Calculations on YCu2Ni2In [P-4m2] (2/2 superlattice) with PET-OMat-S (machine-learned potential) yield a GH of 45.58 GPa, a Hill-averaged Young's modulus of 120.4 GPa, a Voigt-Reuss-Hill Poisson ratio ν_VRH of 0.321, a longitudinal wave velocity of the polycrystalline aggregate of 4.588 km/s, a transverse sound velocity vt of the polycrystalline aggregate of 2.358 km/s and a Debye temperature ΘD from the average sound velocity of 317.9 K. With PET-OMAD-S (machine-learned potential), we obtain for W6SnPb [Pm-3] (1 + 1 superlattice) a GH of 100.1 GPa, a Hill-averaged Young's modulus of 264.0 GPa, a Γ-point frequency of the computational cell's topmost phonon branch of 212.1 cm-1, a Voigt-Reuss-Hill Poisson ratio ν_VRH of 0.319, a longitudinal wave velocity of the polycrystalline aggregate of 4.616 km/s and a transverse sound velocity vt of the polycrystalline aggregate of 2.381 km/s. With PET-OMAD-S (machine-learned potential), we obtain for Nb3V3Ru2 [Amm2] (1/1 superlattice) a GH of 72.16 GPa, a Hill-averaged Young's modulus of 193.4 GPa, a Γ-point frequency of the computational cell's topmost phonon branch of 277.1 cm-1, a Voigt-Reuss-Hill Poisson ratio ν_VRH of 0.340, a longitudinal wave velocity of the polycrystalline aggregate of 5.775 km/s and a transverse sound velocity vt of the polycrystalline aggregate of 2.842 km/s. With PET-OMat-S (machine-learned potential), we obtain for Mg2Si [Fm-3m] a GH of 45.83 GPa, a Hill-averaged Young's modulus of 110.0 GPa, a single-crystal elastic constant C11 of 126.9 GPa, a single-crystal elastic constant C12 of 28.30 GPa, a single-crystal elastic constant C44 of 43.64 GPa and a Voigt-Reuss-Hill Poisson ratio ν_VRH of 0.200. In experiments on Mg2Si (Fm-3m), the shear modulus is 47.6 GPa (single crystal, isotropic average of measured single-crystal elastic constants), the Young's modulus is 120 GPa (antifluorite), the C11 is 121 GPa (300 K), the C12 is 22 GPa (single crystal, 298 K, adiabatic), the C44 is 46.4 GPa (single crystal, 298 K, adiabatic) and the Poisson's ratio is 0.18. With PET-OMat-S (machine-learned potential), we obtain for MnFeB [P4/nbm] (2/2 superlattice) a GH of 124.6 GPa, a Hill-averaged Young's modulus of 300.8 GPa, a Voigt-Reuss-Hill Poisson ratio ν_VRH of 0.208, a longitudinal wave velocity of the polycrystalline aggregate of 6.675 km/s, a transverse sound velocity vt of the polycrystalline aggregate of 4.055 km/s and a Debye temperature ΘD from the average sound velocity of 644.0 K. Calculations on strontia (SrO) [P6_3/mmc] with hybrid DFT (HSE06) yield a GH of 48.08 GPa, a Hill-averaged Young's modulus of 122.3 GPa, a single-crystal elastic constant C11 of 157.0 GPa, a single-crystal elastic constant C12 of 67.28 GPa, a single-crystal elastic constant C13 of 29.42 GPa and a single-crystal elastic constant C33 of 239.4 GPa. Experimentally, SrO (cubic, Fm-3m) has a shear modulus of 59 GPa (polycrystal, 293 K) and a Young's modulus of 143 GPa (293 K, polycrystal average from single-crystal data). With hybrid DFT (HSE06), we obtain for Pd2AlGa [P4/mmm] (3/3 superlattice) (remark: doubtful: the k-mesh, or the interpolation on it, may be too coarse) a GH of 44.81 GPa and a Hill-averaged Young's modulus of 122.7 GPa. With PET-OMat-S (machine-learned potential), we obtain for CdCoNiIn [F-43m] (remark: not the ground state) a GH of 37.47 GPa, a Hill-averaged Young's modulus of 101.2 GPa, a single-crystal elastic constant C11 of 129.7 GPa, a single-crystal elastic constant C12 of 104.3 GPa, a single-crystal elastic constant C44 of 74.36 GPa and a Γ-point frequency of the computational cell's topmost phonon branch of 192.9 cm-1. With MACE-MPA-0 (machine-learned potential), we obtain for Ni3Pd3Sn2 [P2_1/m] (2/2 superlattice) a GH of 32.53 GPa, a Hill-averaged Young's modulus of 90.76 GPa, a Voigt-Reuss-Hill Poisson ratio ν_VRH of 0.395, a longitudinal wave velocity of the polycrystalline aggregate of 4.279 km/s, a transverse sound velocity vt of the polycrystalline aggregate of 1.781 km/s and a Debye temperature ΘD from the average sound velocity of 244.1 K. Calculations on TiWRu6Al4 [Pmmm] (1 + 1 superlattice) with PET-MAD-S 1.6 (machine-learned potential) yield a GH of 107.8 GPa, a Hill-averaged Young's modulus of 274.9 GPa, a Voigt-Reuss-Hill Poisson ratio ν_VRH of 0.275, a longitudinal wave velocity of the polycrystalline aggregate of 6.048 km/s, a transverse sound velocity vt of the polycrystalline aggregate of 3.369 km/s and a Debye temperature ΘD from the average sound velocity of 465.9 K. Calculations on FePtCo2Pd8 [Pm] with MACE-MPA-0 (machine-learned potential) yield a GH of 63.31 GPa, a Hill-averaged Young's modulus of 169.2 GPa, a Γ-point frequency of the computational cell's topmost phonon branch of 215.6 cm-1, a Voigt-Reuss-Hill Poisson ratio ν_VRH of 0.337, a longitudinal wave velocity of the polycrystalline aggregate of 4.712 km/s and a transverse sound velocity vt of the polycrystalline aggregate of 2.339 km/s. Calculations on WV2Re2Al [Pm] (2 + 2 superlattice) with MACE-MPA-0 (machine-learned potential) yield a GH of 73.01 GPa, a Hill-averaged Young's modulus of 199.7 GPa, a Voigt-Reuss-Hill Poisson ratio ν_VRH of 0.368, a longitudinal wave velocity of the polycrystalline aggregate of 5.242 km/s, a transverse sound velocity vt of the polycrystalline aggregate of 2.399 km/s and a Debye temperature ΘD from the average sound velocity of 326.8 K. With PET-OMAD-S (machine-learned potential), we obtain for Mg2YAg [F-43m] a GH of 21.64 GPa, a Hill-averaged Young's modulus of 57.01 GPa, a single-crystal elastic constant C11 of 66.80 GPa, a single-crystal elastic constant C12 of 44.52 GPa, a single-crystal elastic constant C44 of 33.69 GPa and a Voigt-Reuss-Hill Poisson ratio ν_VRH of 0.317. With PET-OMat-S (machine-learned potential), we obtain for Ta3Fe2 [I4/mmm] a GH of 55.15 GPa, a Hill-averaged Young's modulus of 151.2 GPa, a single-crystal elastic constant C11 of 252.1 GPa, a single-crystal elastic constant C12 of 172.0 GPa, a single-crystal elastic constant C13 of 162.0 GPa and a single-crystal elastic constant C33 of 259.3 GPa. Calculations on MgZnO2 [P3m1] (3/3 superlattice) with PET-OMat-S+D3(BJ) (machine-learned potential) yield a GH of 44.64 GPa, a Hill-averaged Young's modulus of 119.7 GPa, a Voigt-Reuss-Hill Poisson ratio ν_VRH of 0.341, a longitudinal wave velocity of the polycrystalline aggregate of 6.634 km/s, a transverse sound velocity vt of the polycrystalline aggregate of 3.259 km/s and a Debye temperature ΘD from the average sound velocity of 475.7 K. Calculations on SrMgNiPdSi2 [P2/m] (1 + 1 superlattice) with SevenNet-0 (machine-learned potential) yield a GH of 26.88 GPa, a Hill-averaged Young's modulus of 72.43 GPa, a Voigt-Reuss-Hill Poisson ratio ν_VRH of 0.347, a longitudinal wave velocity of the polycrystalline aggregate of 4.823 km/s, a transverse sound velocity vt of the polycrystalline aggregate of 2.333 km/s and a Debye temperature ΘD from the average sound velocity of 294.2 K. With PET-OMat-S (machine-learned potential), we obtain for TaVPd [P4mm] (1/1 superlattice) a GH of 53.61 GPa, a Hill-averaged Young's modulus of 146.3 GPa, a Γ-point frequency of the computational cell's topmost phonon branch of 249.4 cm-1, a Voigt-Reuss-Hill Poisson ratio ν_VRH of 0.365, a longitudinal wave velocity of the polycrystalline aggregate of 4.593 km/s and a transverse sound velocity vt of the polycrystalline aggregate of 2.119 km/s. With PET-OMat-S (machine-learned potential), we obtain for Mg2YSiGe [Cmmm] (1/1 superlattice) a GH of 26.64 GPa, a Hill-averaged Young's modulus of 70.07 GPa, a Voigt-Reuss-Hill Poisson ratio ν_VRH of 0.315, a longitudinal wave velocity of the polycrystalline aggregate of 5.086 km/s, a transverse sound velocity vt of the polycrystalline aggregate of 2.644 km/s and a Debye temperature ΘD from the average sound velocity of 320.5 K. Calculations on Pd4Si [Cmmm] with PET-OMat-S (machine-learned potential) yield a GH of 46.31 GPa, a Hill-averaged Young's modulus of 126.1 GPa, a Voigt-Reuss-Hill Poisson ratio ν_VRH of 0.362, a longitudinal wave velocity of the polycrystalline aggregate of 4.698 km/s, a transverse sound velocity vt of the polycrystalline aggregate of 2.186 km/s and a Debye temperature ΘD from the average sound velocity of 293.6 K. As measured, Pd4Si (amorphous) has a shear modulus of 35.5 GPa (293 K), a Young's modulus of 88 GPa and a Poisson's ratio of 0.416 (293 K). Calculations on Sr2Fe2As2N [C2/m] with PET-OMat-S (machine-learned potential) yield a GH of 35.55 GPa, a Hill-averaged Young's modulus of 88.99 GPa, a Voigt-Reuss-Hill Poisson ratio ν_VRH of 0.252, a longitudinal wave velocity of the polycrystalline aggregate of 4.341 km/s, a transverse sound velocity vt of the polycrystalline aggregate of 2.501 km/s and a Debye temperature ΘD from the average sound velocity of 310.9 K. With SevenNet-0 (machine-learned potential), we obtain for LaScW2Fe2 [Pmna] (2/2 superlattice) (remark: doubtful: it relaxed to a cell whose proportions differ from the given one's by over 8%) a GH of 26.95 GPa, a Hill-averaged Young's modulus of 75.09 GPa, a Voigt-Reuss-Hill Poisson ratio ν_VRH of 0.393, a longitudinal wave velocity of the polycrystalline aggregate of 3.875 km/s, a transverse sound velocity vt of the polycrystalline aggregate of 1.626 km/s and a Debye temperature ΘD from the average sound velocity of 208.9 K. With PET-OMat-S (machine-learned potential), we obtain for Pt2Mo-type MoNi2 a GH of 99.13 GPa, a Hill-averaged Young's modulus of 258.7 GPa, a Voigt-Reuss-Hill Poisson ratio ν_VRH of 0.305, a longitudinal wave velocity of the polycrystalline aggregate of 6.057 km/s, a transverse sound velocity vt of the polycrystalline aggregate of 3.209 km/s and a Debye temperature ΘD from the average sound velocity of 463.0 K. With SevenNet-l3i5 (machine-learned potential), we obtain for yttrium orthotantalate (YTaO4) [Cmc2_1] a GH of 63.50 GPa, a Hill-averaged Young's modulus of 158.6 GPa, a Γ-point frequency of the computational cell's topmost phonon branch of 884.1 cm-1, a Voigt-Reuss-Hill Poisson ratio ν_VRH of 0.249, a longitudinal wave velocity of the polycrystalline aggregate of 5.296 km/s and a transverse sound velocity vt of the polycrystalline aggregate of 3.062 km/s. Measurements on YTaO4 (P2/c) find a Young's modulus of 182 GPa (film, nanoindentation). Calculations on Hg2BiSbAs2 [Pm] (1/1 superlattice) with PET-OMAD-S (machine-learned potential) yield a GH of 10.53 GPa, a Hill-averaged Young's modulus of 27.60 GPa, a Voigt-Reuss-Hill Poisson ratio ν_VRH of 0.310, a longitudinal wave velocity of the polycrystalline aggregate of 2.046 km/s, a transverse sound velocity vt of the polycrystalline aggregate of 1.073 km/s and a Debye temperature ΘD from the average sound velocity of 119.6 K.